Simulation summary

| compound | space group | case | functional | average volume per atom [Å^3/atom] | experiment |
|---|---|---|---|---|---|
| In2AlNSb2 | I-4m2 | - | DFT (LDA) | 25 | - |
| K2TlInO2Se2 | Pmm2 | 1:1 superlattice | PBE+D3(BJ) | 27 | - |
| ordered Zr0.5Ti0.5Ge | Amm2 | - | DFT (LDA) | 17 | - |
| GeC3 | P-4m2 | - | DFT-PBEsol | 9 | - |
| InBN2 | P3m1 | - | DFT-PBE | 11 | - |
| HfSSe | P3m1 | - | rev-vdW-DF2 | 23 | - |
| Cd2PCl | P3m1 | - | DFT-PBEsol | 27 | - |
| Ga2Al2AsP2Sb | Pm | - | PET-MAD-S 1.6 (machine-learned potential) | 23 | - |
| PdPtGeSi | Pm | 1:1 superlattice | DFT (r2SCAN) | 16 | - |
| SnGeSTe | P4mm | - | PET-OMat-S (machine-learned potential) | 28 | - |
| 2H-tungsten(IV) selenide | - | - | optB88-vdW | 22 | volume 20.15 Å³/atom (diffraction) |
| CaZrIr4 | F-43m | 1:1 superlattice | DFT-PBEsol | 17 | - |
| ordered Hf0.5Zr0.5Co2 | F-43m | 1:1 superlattice | TPSS | 13 | - |
| Na3As-type trisodium phosphide | - | - | DFT-PBEsol | 23 | volume 23.32 Å³/atom (165 K, diffraction) |
| LaYH2O4 | P-1 | 2 + 2 superlattice | DFT (r2SCAN) | 12 | - |
| Ru2Co3Ni3 | P-4m2 | - | DFT-PBE | 12 | - |
| IrNiPtCu3 | P3m1 | 2:2 superlattice | DFT-PBE | 13 | - |
| ScBN2 | P3m1 | - | PET-OMAD-S (machine-learned potential) | 10 | - |
| InGaAl2N4 | Pm | 2:2 superlattice | DFT-PBEsol | 12 | - |
| C15 ZrIr2 | - | - | DFT-PBEsol | 17 | volume 16.61 Å³/atom (diffraction) |
| TiFeSn | F-43m | - | PET-OMat-S (machine-learned potential) | 18 | volume 21.14 Å³/atom (diffraction) |
| TaPbS2 | P63/mmc | - | PET-OMAD-S (machine-learned potential) | 21 | - |
| Sn2Pb2S2SeTe | Pm | 4:4 superlattice | PET-OMat-S (machine-learned potential) | 30 | - |
| MoWS2Se2 | P3m1 | 2:2 superlattice | PBE+D3(BJ) | 19 | - |